Computed values

According to LAK, Sn3STe2 in #164 has a calculated gap between filled and empty levels of 0.000 eV.
At the DFT (PBE) level, a neutral Pd-on-Pt antisite in Pt2Pd in P-3m1 (27-atom cell) shows a mean outward shift of the defect site's first shell of neighbours of -0.002 Å and a largest shift of a host atom of 0.007 Å.
At the DFT-LDA level, α-GeTe(11-20) (slab thickness = 8.5 Å) shows a calculated band gap of 0.53 eV. Experiment gives bulk GeTe (distorted rock salt, R3m) a band gap of 0.6 eV.
According to r2SCAN meta-GGA, a neutral Ga antisite on the As site in InGaNAs in #160 (calculated in a cell of 28 atoms) has a density of states within about 0.4 eV of the Fermi level of 0.145 states/eV per atom.
According to r2SCAN meta-GGA, the (1 0 0) face of lanthanum silicide (LaSi) in #63 (slab thickness = 9.2 Å) has a work function of 3.31 eV.
According to RPBE, wurtzite AlN(10-10) (slab thickness = 13.5 Å) (remark: doubtful: it includes the strain energy of another functional's geometry) has a surface energy of 2.03 J/m2.
At the WC level, CaF2-type CoSi2(1 1 1) (slab thickness = 18.6 Å) (remark: doubtful: it includes the strain energy of another functional's geometry) shows a surface energy of 1.70 J/m2.
According to DFT (PBEsol), the (1 0 0) face of lanthanum nickel germanide (LaNi2Ge2) in #139 (slab thickness = 4.2 Å) has a surface energy of 1.40 J/m2.
According to DFT (PBE), a neutral In antisite on the Sb site in ordered In0.75Al0.25P0.75Sb0.25 in #38 (calculated in a cell of 32 atoms) (remark: doubtful) has a net spin moment of the cell of 0.444 μB and a largest spin moment on one atom of 0.053 μB.
At the DFT (PBEsol) level, the (0001) surface of Fe2Mn in P-3m1 (17.9 Å film) (remark: not the ground state; doubtful) shows a magnetic moment of 0.42 μB/atom.
According to rSCAN, Ga4PN2As in #38 has a calculated band gap of 0.00 eV.
At the SCAN level, rutile SnO2(0 0 1) in #136 (slab thickness = 4.8 Å) (remark: doubtful: it includes the strain energy of another functional's geometry) shows a surface energy of 2.36 J/m2.
According to HSE06@PBE, wurtzite BN(11-20) (slab thickness = 6.4 Å) has a calculated smallest direct gap of 5.513 eV. In experiments on BN (hexagonal (h-BN), P63/mmc), the smallest direct gap is 6.4 eV (film, 300 K, photocurrent spectroscopy).
At the DFT (PBEsol) level, Li2HCl(11-20) in #166 (slab thickness = 11.6 Å) shows an ionization potential of 5.35 eV.
At the HSE06 hybrid DFT level, ordered Hg0.5Zn0.5Se in #156 shows a calculated band gap of 0.82 eV.
At the DFT (PBE) level, the (0001) surface of rhombohedral Bi in R-3m (11.5 Å film) (remark: doubtful) shows a density of states within about 0.2 eV of the Fermi level of 0.094 states/eV per atom.